According to PET-OMat-S (machine-learned potential), TaP (tantalum phosphide) [R3m, #160] has a volume of 16.1 Å³ per atom. According to r2SCAN+rVV10, SnHfO$_3$ (tin hafnium oxide) [R3m, #160] has a volume of 14.2 Å³ per atom. According to r²SCAN, Ag$_2$ScF$_5$ (silver scandium fluoride) [Immm, #71] (P = 1.5 GPa) has a volume of 14.1 Å³ per atom. According to r²SCAN, Ir$_4$Ni intermetallic [R$\bar{3}$m, #166] has a volume of 13.6 Å³ per atom. According to HSE, Rb$_2$KAu$_3$Bi$_2$ intermetallic [R$\bar{3}$m, #166] has a volume of 34.8 Å³ per atom. According to r2SCAN+SOC, PdPt$_5$Cu$_2$ intermetallic [I4/mmm, #139] has a volume of 14.4 Å³ per atom. According to GGA-PBEsol, Ni$_2$Sn$_3$ intermetallic [P$\bar{3}$m1, #164] has a volume of 18.5 Å³ per atom. According to MS2, La$_2$PtRhP$_2$ (lanthanum platinum rhodium phosphide) [P$\bar{6}$m2, #187] has a volume of 20.5 Å³ per atom. At the PET-OMat-S (machine-learned potential) level, RuGa$_2$ intermetallic [Fddd, #70] (P = 1.5 GPa) shows a volume of 14.3 Å³ per atom. At the r2SCAN+D4 level, LiLuC$_2$O$_6$ [R$\bar{3}$, #148] shows a volume of 10.3 Å³ per atom. At the PBEsol+D3(BJ) level, Ga$_2$BAs$_3$ [I$\bar{4}$m2, #119] shows a volume of 19.1 Å³ per atom. According to MACE-MPA-0 (machine-learned potential), HgMgZnS$_3$ (mercury magnesium zinc sulfide) [Cm, #8] has a volume of 23.4 Å³ per atom. At the rev-vdW-DF2 level, Ta$_3$Mo$_5$ intermetallic [Cmmm, #65] shows a volume of 16.4 Å³ per atom. At the GGA-PBEsol level, La$_2$Au intermetallic [R$\bar{3}$m, #166] shows a volume of 30.8 Å³ per atom. According to HSE06+D3, HgBr (mercury bromide) [I4/mmm, #139] has a volume of 31.9 Å³ per atom. Experimentally, HgBr (I4/mmm) has a volume of 30.00 Å³/atom (diffraction). At the rVV10 level, BiSb$_3$S$_6$ [Cm, #8] shows a volume of 26.5 Å³ per atom.